Simulation summary

When Cs2ZnGe3S8 (P21/c) is calculated with MS2 (remark: it relaxed far from the starting structure), the formation energy is -0.8 eV/atom.
When SnGa<sub>2</sub>GeS<sub>6</sub> (Fdd2) is calculated with revPBE, the computed least direct gap is 0.97 eV.
We ran r2SCAN+rVV10 on Be<sub>4</sub>B (P4/nmm) and found that its isotropic shear modulus is 161 GPa, its isotropic Young's modulus is 349 GPa, its isotropic Poisson's ratio is 0.0868, its elastic constant C11 is 386 GPa, its elastic constant C12 is -16.8 GPa and its elastic constant C13 is 50.6 GPa. Measurements on Be4B (P4/nmm) find a shear modulus of 135 GPa (ceramic, contains BeO and BeB2 impurities, some porosity) and a Poisson's ratio of 0.094 (ceramic, 1.5% voids).
We ran r2SCANh on MgCa<sub>2</sub>Si<sub>2</sub>O<sub>7</sub> (P-42<sub>1</sub>m) and found that its bulk modulus is 99 GPa. In experiments on MgCa2Si2O7 (P-421m), the bulk modulus is 99 GPa (powder, synchrotron X-ray diffraction below about 1.7 GPa).
When α-KNO<sub>3</sub> (Pnma) is calculated with PBE0, the formation energy is -1.0 eV/atom. Measurements on it find a formation enthalpy of -495 kJ/mol (298 K).
When Mn2O3 (Pbca) is calculated with HSEsol, the computed band gap is 2.2 eV. In the lab, Mn2O3 (ζ, perovskite, P-1) shows a band gap of 0.45 eV (direct).
When rutile SnO<sub>2</sub> is calculated with HSE06, the electronic permittivity is 3.89. When it is measured, the electronic permittivity is 4.05 (average over crystal directions).
We ran HSEsol on diamond-cubic Ge (Fd-3m) and found that its electronic permittivity is 15.4. When it is measured, the electronic permittivity is 16.5 (diamond, at 2500 nm, 290 K, at 2.5 um, not long-wavelength limit).
We ran RPBE on Au and found that its volume is 19 Å³/atom. In the lab, Au (Fm-3m) shows a volume of 16.88 Å³/atom (293 K, diffraction).
When EuMg2Sb2 (P-3m1) (geometry from r2SCAN plus rVV10 nonlocal correlation) is calculated with r2SCAN+rVV10 with independent particles and HSE06's gap, where absorption reaches 1 per μm (remark: by direct transitions alone, 0.72 eV above the indirect gap), the computed optical gap is 1.75 eV.
When Bi<sub>12</sub>SiO<sub>20</sub> (I23) is calculated with PBE+D3, the computed band gap is 2.4 eV. Measurements on it find a band gap of 3.25 eV (300 K, photocurrent excitation).
When Pt is calculated with OFR2, the isotropic shear modulus is 54.9 GPa, the isotropic Young's modulus is 155 GPa, the isotropic Poisson's ratio is 0.409, the elastic constant C11 is 343 GPa, the elastic constant C12 is 251 GPa and the elastic constant C13 is 251 GPa. As measured, it has a shear modulus of 61 GPa (fcc), a Young's modulus of 173 GPa (fcc, 293 K), a Poisson's ratio of 0.39, a C11 of 346.7 GPa (cubic, single crystal) and a C12 of 250.7 GPa (fcc, 298 K).
When L21 InZrPd<sub>2</sub> is calculated with HSE06, the formation energy is -0.9 eV/atom.
We ran revTPSS on Pb5S2I6 (C2/m) and found that its lattice constant a is 14.573 Å, its lattice constant b is 4.469 Å, its lattice constant c is 14.764 Å and its cell angle β is 98.33 degrees. Measurements on it find a = 14.338, b = 4.437, c = 14.552 Å (single crystal, single-crystal X-ray diffraction, on the paper's own axes).
When WAg<sub>2</sub>O<sub>4</sub> (Pnn2) is calculated with MS2, the formation energy is -1.2 eV/atom. Experiment gives WAg2O4 (phase not stated) a formation enthalpy of -221.2 kcal/mol (298 K).
We ran HSEsol on HgF (I4/mmm) and found that its lattice constant a is 3.667 Å and its lattice constant c is 10.861 Å. Experiment gives HgF (I4/mmm) a = 3.66, c = 10.9 Å (calomel type (D3_1)).
We ran B3LYP on C15 LuRh2 (Fd-3m) and found that its formation energy is -0.9 eV/atom.
We ran r2SCAN+D3 on AlSb (remark: without LO-TO splitting) and found that its highest zone-center phonon is 319 cm-1. Experiment gives it a highest zone-centre phonon of 319 cm⁻¹ (infrared reststrahlen reflectivity).
When B1 RbF is calculated with r2SCAN+D3, the electronic permittivity is 2.05. In experiments on it, the electronic permittivity is 1.93 (square of refractive index).
When full-Heusler SnMnNi<sub>2</sub> is calculated with BLYP, the volume is 15 Å³/atom. Experiment gives SnMnNi2 (Fm-3m) a volume of 13.85 Å³/atom (diffraction).
When InO<sub>3</sub>H<sub>3</sub> (R-3) is calculated with BLYP, the volume is 10 Å³/atom.
When NaMnF3 (Pnma) is calculated with optB88-vdW, the spin moment of Mn is 4.14 μB.
We ran PET-OMATPES (a learned potential that was trained on r2SCAN), at its own relaxed structure and not DFT's on Ni3Ti-type Pd<sub>3</sub>Hf and found that its volume is 16 Å³/atom. In experiments on it, the volume is 15.57 Å³/atom (diffraction).
When pyrite FeS2 (Pa-3) is calculated with revPBE+D3 (remark: of the electrons alone, at long wavelengths), the refractive index is 4.41 and the birefringence is 0.000. In experiments on FeS2 (Pa-3), the refractive index is 2.5 (pyrite type, at 496 nm).